Computed values

When Cu3 Fe1 Ni2 Pd1 (space group P1, triclinic) is calculated with HSE06, the calculated VBM–CBM gap is 0.00 eV.
When the (001) face of Mo1 Pt1 Ti3 (space group Cmcm, orthorhombic) (slab thickness = 6.6 Å) is calculated with PBEsol, the calculated VBM–CBM gap is 0.00 eV.
We ran PBEsol on Al1 In2 N2 P1 (space group Imm2, orthorhombic) and found that its formation energy is -0.03 eV/atom.
We ran PBEsol on the (100) face of Al3 Co1 Ru2 (space group P4/nmm, tetragonal) (slab thickness = 6.2 Å) and found that its average distance from each atom to its closest neighbor is 2.502 Å, its extent of the slab's atomic coordinates along the surface normal is 4.177 Å and its closest atom–atom distance is 2.449 Å.
We ran PBEsol on the (100) surface of Hf4NbC5 (space group I4/m) (10.8 Å film) and found that its surface energy γ is 2.64 J/m².
When the (100) face of Cr1 Ir3 (space group Pmmn, orthorhombic) (slab thickness = 8.5 Å) is calculated with PBEsol, the electronic density of states near the Fermi level (within about 0.2 eV) is 1.044 states/eV per atom, the spin polarization around the Fermi energy is 11.57 % and the largest local magnetic moment (spin contribution) is 1.564 Bohr magnetons.
When the (001) face of In1 Sr3 Zn1 (space group Cmcm, orthorhombic) (slab thickness = 11.3 Å) is calculated with PBEsol, the surface energy γ is 0.54 J/m².
We ran PBEsol on the (100) face of Ag1 Al2 Cu1 S4 (space group I-42m, tetragonal) (slab thickness = 5.3 Å) and found that its ionization potential is 5.90 eV.
When a Li_{Sn} center in D019 Ti3Sn (space group P63/mmc, hexagonal) (substituted fraction x = 1/6) is calculated with HSE06 (remark: doubtful: it includes the strain energy of another functional's geometry), the energy of substitution is 2.45 eV.
When the (110) face of In1 Sn2 Te4 (space group I-42d, tetragonal) (slab thickness = 3.7 Å) is calculated with WC, the WF is 4.92 eV.
We ran PBEsol on V2MoGe2 (space group P4/mbm) and found that its formation energy is -0.22 eV/atom.
When the (110) face of Co1 Ga1 Ru1 V1 (space group F-43m, cubic) (slab thickness = 4.1 Å) is calculated with WC, the electronic density of states near the Fermi level (within about 0.2 eV) is 0.760 states/eV per atom and the largest local magnetic moment (spin contribution) is 0.001 Bohr magnetons.
We ran PBEsol on the (100) face of C2 Mo1 U1 (space group Pnma, orthorhombic) (slab thickness = 11.2 Å) and found that its calculated VBM–CBM gap is 0.00 eV.
We ran PBEsol on an Ir_{Sr} center in infinite-layer SrCuO2 (substituted fraction x = 1/8) and found that its energy of substitution is 6.96 eV.
We ran r²SCAN+D3(BJ) on a two-dimensional crystal of ordered Hf0.25Zr0.75Se2 (space group R-3m, rhombohedral) (3-layer stack) and found that its me* is 0.37 m₀.
When a neutral Li interstitial in La2ScFeO6 (space group P-1) (30-atom cell) is calculated with HSE06 (remark: not the ground state), the calculated E_LUMO − E_HOMO is 0.508 eV, the total spin moment ms of the cell is 14 Bohr magnetons and the largest local magnetic moment (spin contribution) is 4.166 Bohr magnetons.
When the (010) surface of PbCdSn2Te4 (space group C2/m) (6.6 Å film) is calculated with HSE06, the ionization potential is 4.60 eV.
When the (100) surface of MgZn2Se3 (space group I-4m2) (4.0 Å film) is calculated with HSE03, the ionization potential is 6.53 eV.
We ran r²SCAN on ordered Mg0.2Hg0.8S0.2Se0.8 (space group Cm, monoclinic) and found that its unit cell dimension a is 7.454 Å, its unit-cell parameter b is 4.321 Å, its unit-cell parameter c is 17.72 Å, its ρ_calc is 6.902 g cm⁻³, its average distance from each atom to its closest neighbor is 2.615 Å and its average bond length from Se to its 4 closest atoms is 2.651 Å.
When Co2 Ni3 Pd2 (space group Imm2, orthorhombic) is calculated with SOGGA, the electronic density of states near the Fermi level (within about 0.2 eV) is 1.146 states/eV per atom, the spin polarization around the Fermi energy is -74.29 % and the largest local magnetic moment (spin contribution) is 1.884 Bohr magnetons.
When the (001) face of Ge1 Pt1 Sb1 (space group P21/c, monoclinic) (slab thickness = 8.8 Å) is calculated with PET-OMat-S (machine-learned potential), the surface energy γ is 0.74 J/m².
We ran HISS on the (100) face of Hg2 O3 Zn1 (space group Cmc21, orthorhombic) (slab thickness = 15.8 Å) and found that its calculated smallest direct gap is 1.415 eV.
Experiment gives undoped AgInS2 (I-42d) a band gap of 1.87 eV (300 K). We ran PBEsol on a Ru_{In} center in chalcopyrite AgInS2 (substituted fraction x = 1/8) and found that its calculated width of the largest electronic gap close to EF is 0.243 eV and its calculated E_LUMO − E_HOMO is 0.000 eV.
When orthorhombic UB2C is calculated with PBEsol, the formation energy is -0.40 eV/atom.